formula & symmetry & system & functional & remark & result & experiment \\
\hline
GeZr2O6 & C222 & - & PBE+U & - & calculated minimum direct band gap 4.723 eV & - \\
tetragonal HfO$_2$ & - & biaxial ε$_∥$ = -3.6%, (100) plane & PBEsol & doubtful & lowest optical-branch frequency at the BZ center (negative for an imaginary mode) 67.22 cm⁻¹ & - \\
Co$_3$NiGe$_4$ & R3 & biaxial ε$_∥$ = -1.6%, (0001) plane & LDA & doubtful: the k-mesh, or the interpolation on it, may be too coarse & density of states within about 0.2 eV of the Fermi energy 0.426 states/eV per atom & - \\
Li$_6$MnCl$_8$ & Fm$\bar{3}$m & - & RPBE & - & Hill-averaged shear modulus G$_H$ 15.19 GPa; Hill Young's modulus E$_H$ 37.36 GPa; second-order elastic constant C$_{11}$ 38.31 GPa; second-order elastic constant C$_{12}$ 15.45 GPa; second-order elastic constant C$_{44}$ 18.37 GPa; maximum local spin moment 4.646 μ_B & - \\
MgLa$_4$V$_3$O$_{12}$ & P$\bar{1}$ & - & PBE+U & - & lattice parameter along the a axis 5.579 Å; lattice parameter b 5.627 Å; c-axis length 7.979 Å & - \\
TaSbSe$_5$ & I4mm & - & WC & - & formation energy 0.12 eV/atom & - \\
rock salt ScN & Fm$\bar{3}$m & - & optB86b-vdW & - & cell volume per atom 11.3 Å³ per atom & volume = 10.94 Å³/atom (diffraction) \\
ordered Mg$_{0.5}$Cd$_{0.5}$S & R3m & - & r2SCAN & - & calculated minimum direct band gap 2.419 eV & - \\
SrCd$_2$Ag & P4/mmm & - & PBE+D3(BJ) & doubtful & density of states within about 0.2 eV of the Fermi energy 0.476 states/eV per atom & - \\
SnCdS2 & - & sheet, on the lattice of SnCdSe2 & vdW-DF-cx & - & conduction-band effective mass 0.40 m₀ & - \\
ordered Ag$_2$Sb$_{0.5}$As$_{0.5}$ & P4mm & uniaxial strain ∥ [100]: -1.5% & PBE & - & c-axis length 6.794 Å; volumetric mass density 8.538 g/cm3; ⟨d$_{NN}$⟩ 2.780 Å; shortest center-to-vertex distance in the Sb coordination polyhedron 2.756 Å; longest center-to-vertex distance in the Sb coordination polyhedron 3.000 Å; avg. transverse strain ε$_T$ 0.618 % & - \\
TiZr2O6 & Immm & - & LDA & - & longest center-to-vertex distance in the Ti coordination polyhedron 2.115 Å & - \\
BiTeCl & P63mc & +1.6% biaxial strain in the (0001) plane, other dimensions held & PBE+D3(BJ) & doubtful & mean high-frequency relative permittivity 9.212; directionally averaged long-wavelength refractive index 3.035 & - \\
ZrTaSnSe$_6$ & P3m1 & uniaxial strain ∥ [11$\bar{2}$0]: +0.5% & r2SCAN+D3(BJ) & - & avg. transverse strain ε$_T$ -0.101 % & - \\
TiN & - & - & r2SCAN & - & density of states within about 0.2 eV of the Fermi energy 0.414 states/eV per atom; Fermi-surface average of v$_F$ 7.198 10⁵ m/s & - \\
Cd$_4$SiS$_6$ & Cc & - & PBE+D3(BJ) & - & calculated band gap E$_g$ 1.54 eV & band gap = 2.75 eV (monoclinic) \\